Computed values

Within PBEsol, cubic NiCu7 (Fm-3m) is found to have a bulk modulus of 177 GPa.

Mg2SeTe (P4/mmm) was studied in GLLB-SC (remark: doubtful), where its hole mass (harmonic mean over directions) equals 0.387 m_e.

Within PET-OMat-S (machine-learned potential), orthorhombic ordered Mg0.5Zn0.5S0.75Te0.25 (Amm2) (pressure: 1 GPa) (remark: without LO-TO splitting) is found to have a highest zone-center phonon frequency of 379 cm-1.

trigonal In4Bi (P-3m1) was studied in HISS, where its lowest optical phonon at the zone centre (negative if imaginary) equals 14.99 cm⁻¹.

Zr2TiHfO8 (Imm2) was studied in HSE06+BSE, where its binding energy of the lowest direct exciton equals 0.667 eV and its refractive index at 589 nm with excitons equals 2.277.

Within PET-MAD-S 1.6 (machine-learned potential), hexagonal V4SnB2Se (P-6m2) is found to have a formation energy of -0.45 eV/atom.

Within HSE06, tetragonal CeCuOS (P4/nmm) is found to have a volume of 16.6 Å³/atom. When it is measured, the volume is 16.06 Å³/atom (diffraction).

tetragonal MgLa3Y2 (P4/mmm) was studied in r2SCAN (remark: doubtful: it relaxed to a cell whose proportions differ from the given one's by over 8%), where its density of states within about 0.2 eV of the Fermi level equals 1.408 states/eV per atom.

triclinic ZnCoP2O7 (P1) was studied in r2SCAN, where its lowest optical phonon at the zone centre (negative if imaginary) equals 81.92 cm⁻¹.

Within HSE06, orthorhombic BaGa (Cmcm) is found to have a volume of 35.7 Å³/atom.

Within rev-vdW-DF2, monoclinic ZrSn3Te8 (P2/m) (remark: doubtful: it includes the strain energy of another functional's geometry) is found to have a formation energy of -0.26 eV/atom.

Within MACE-MPA-0+D3(BJ) (machine-learned potential), InGa5Bi6 (P3m1) is found to have a volume of 32.3 Å³/atom.

monoclinic GeSi3C3Sn (Cm) was studied in SevenNet-0 (machine-learned potential) (remark: without LO-TO splitting), where its highest zone-center phonon frequency equals 755 cm-1.

Within PET-OMAD-S (machine-learned potential), wurtzite BeO (P63mc) (+5.4% shear strain between [0001] and [1-100]) is found to have a mean lattice thermal conductivity at 300 K of 313.5 W/(m K), a lattice thermal conductivity across the c axis at 300 K of 316.8 W/(m K), a lattice thermal conductivity along the c axis at 300 K of 306.9 W/(m K) and a mean lattice thermal conductivity at 300 K with a single isotope of each element of 319.4 W/(m K). In the lab, unstrained BeO (P63mc) shows a thermal conductivity of 2.5 W/(cm K) (approximate). In the lab, unstrained BeO (bromellite, P63mc) shows a thermal conductivity of 370 W/(m K) (in the basal plane). In the lab, unstrained BeO (wurtzite, P63mc) shows a thermal conductivity of 250 W/(m K) (ceramic).

Within r2SCAN, orthorhombic Co3MoN4 (Pmn2_1) is found to have a density of 6.900 g/cm³, a mean distance to the nearest neighbour of 1.843 Å, a lattice constant a of 6.026 Å, a lattice constant b of 5.154 Å, a lattice constant c of 5.095 Å and a mean distance from the Co site to its 4 nearest neighbours of 1.857 Å.

Within HSE06+BSE, monoclinic NaLiCdI4 (P2/m) (remark: doubtful: the k-points may have missed a band edge, or a crossing of bands) is found to have a binding energy of the lowest direct exciton of 0.589 eV.

PbB2ZrS3O3 (P1) was studied in PBEsol, where its transverse speed of sound in a polycrystal equals 2.313 km/s and its elastic Debye temperature equals 298.5 K.

Within PBEsol, Mn3CuN (P-4m2) is found to have a density of 7.654 g/cm³, a mean distance to the nearest neighbour of 2.011 Å, a lattice constant a of 3.774 Å, a lattice constant c of 3.693 Å and a mean distance from the Cu site to its 12 nearest neighbours of 2.650 Å.

Within LDA, monoclinic Ir4Tl4AlB (C2/m) is found to have a density of states within about 0.2 eV of the Fermi level of 0.360 states/eV per atom.

Within PBEsol+DMFT, CoGaGe (F-43m) is found to have a largest lasting moment of a d shell in the paramagnet of 0.119 μB, a largest instantaneous moment of a d shell of 1.340 μB and a mass enhancement of the quasiparticles of 1.250.

Within N12, trigonal InGa5As3Sb3 (P3m1) (under biaxial strain of +2.4% in the (0001) plane) is found to have an energy relative to the unstrained cell of 10.55 meV/atom and a mean in-plane stress, positive in tension of 2.669 GPa.

Within PBEsol, cubic Ti3GaC (Pm-3m) is found to have a bulk modulus of 166 GPa.

Within HSE06, hexagonal Ag4Pt2GaSi (P-6m2) is found to have a formation energy of -0.21 eV/atom.

Within r²SCAN+D3(BJ), MgHg2Cl6 (C2/m) is found to have a formation energy of -1.26 eV/atom.

SnSe (I4/m) was studied in rVV10, where its volume equals 33.9 Å³/atom. In the lab, SnSe (Fm-3m) shows a volume of 27.27 Å³/atom (diffraction).

tetragonal Ba4PBiO (I4mm) (strained +2.25% in shear between [100] and [001]) was studied in HSE06, where its theoretical band gap equals 1.12 eV.

Within PBEsol, ZrNiCdAl (P-6m2) is found to have a formation energy of -0.27 eV/atom.

Within PBEsol, MgPbF6 (R-3) is found to have a lowest optical phonon at the zone centre (negative if imaginary) of 104.4 cm⁻¹, a mean electronic relative permittivity of 2.405, a long-wavelength refractive index (mean over directions) of 1.551 and a birefringence (extraordinary less ordinary index) of 0.010.

h-TiAl2 (under biaxial strain of -1% in the (100) plane) was studied in HSE03, where its theoretical band gap equals 0.00 eV.

monoclinic GaSBr (C2/m) was studied in r²SCAN+D3(BJ), where its lowest optical phonon at the zone centre (negative if imaginary) equals 42.97 cm⁻¹.

Within PET-OMat-S (machine-learned potential), hexagonal Mo3AsP2 (P-6m2) is found to have an elastic constant C44 of 163.4 GPa, a Poisson's ratio (Hill average) of 0.235, a longitudinal speed of sound in a polycrystal of 6.874 km/s, a transverse speed of sound in a polycrystal of 4.043 km/s and an elastic Debye temperature of 540.1 K.

orthorhombic SrLaLiSSe2 (Cmcm) was studied in PET-OMAD-S (machine-learned potential), where its volume equals 25.2 Å³/atom.